{"compound": "orthorhombic Sc₂YN₃", "space_group": "Cmcm", "method": "r2SCAN", "lowest Γ-point phonon frequency excluding acoustic modes (imaginary reported as negative) [cm-1]": 124.6, "orientation-averaged phonon thermal conductivity at 300 K [W/(m K)]": 9.101, "direction-averaged lattice contribution to the thermal conductivity at 300 K with every element isotopically pure [W/(m K)]": 9.102}
{"compound": "orthorhombic NiCuAl", "space_group": "Cmcm", "system": "(010) biaxial strain, ε = +1.2%", "method": "PBEsol", "lowest Γ-point phonon frequency excluding acoustic modes (imaginary reported as negative) [cm-1]": 91.22}
{"compound": "rhombohedral Pb₃CdS₂Se₂", "space_group": "R3m", "method": "r2SCAN", "lowest Γ-point phonon frequency excluding acoustic modes (imaginary reported as negative) [cm-1]": 36.49}
{"compound": "rhombohedral lanthanum aluminate", "space_group": "R-3c", "system": "shear strain of +2.25% between the [1-100] and [11-20] directions", "method": "r2SCAN", "lowest Γ-point phonon frequency excluding acoustic modes (imaginary reported as negative) [cm-1]": 45.48, "average electronic part of the relative permittivity": 4.396, "polarization-averaged long-wavelength refractive index": 2.097, "measured": "unstrained LaAlO3 (R-3c): refractive index 2 (single crystal, at 611 nm); unstrained LaAlO3 (perovskite, R-3c): electronic permittivity 4.51 (single crystal, FTIR reflectivity with factorized TO-LO fit)"}
{"compound": "trigonal Hg₆S₃SeTe₂", "space_group": "P3m1", "method": "r2SCAN", "lowest Γ-point phonon frequency excluding acoustic modes (imaginary reported as negative) [cm-1]": 14.04}
{"compound": "orthorhombic In₃P₂As", "space_group": "Pmm2", "method": "PBEsol", "lowest Γ-point phonon frequency excluding acoustic modes (imaginary reported as negative) [cm-1]": 42.49, "orientation-averaged phonon thermal conductivity at 300 K [W/(m K)]": 29.99, "direction-averaged lattice contribution to the thermal conductivity at 300 K with every element isotopically pure [W/(m K)]": 30.09}
{"compound": "monoclinic Na₂MgSnTe₄", "space_group": "P2/m", "method": "r2SCAN", "lowest Γ-point phonon frequency excluding acoustic modes (imaginary reported as negative) [cm-1]": 42.17}
{"compound": "hexagonal CsAgSe", "space_group": "P6₃/mmc", "method": "PET-MAD-S 1.6 (machine-learned potential)", "lowest Γ-point phonon frequency excluding acoustic modes (imaginary reported as negative) [cm-1]": 40.08}
{"compound": "rhombohedral MgHg₂Zn₂S₅", "space_group": "R3m", "method": "PBEsol", "lowest Γ-point phonon frequency excluding acoustic modes (imaginary reported as negative) [cm-1]": 21.91}
{"compound": "tetragonal Ta₂Co", "space_group": "I4/mcm", "method": "PBEsol", "lowest Γ-point phonon frequency excluding acoustic modes (imaginary reported as negative) [cm-1]": 99.58}
{"compound": "tetragonal Ti₃TaIn₂", "space_group": "P4/mmm", "method": "r2SCAN", "lowest Γ-point phonon frequency excluding acoustic modes (imaginary reported as negative) [cm-1]": 94.82}
{"compound": "tetragonal V₂MoAu", "space_group": "P4/mmm", "system": "fixed Ti₂MoAu cell", "method": "HSE06", "lowest Γ-point phonon frequency excluding acoustic modes (imaginary reported as negative) [cm-1]": 91.08}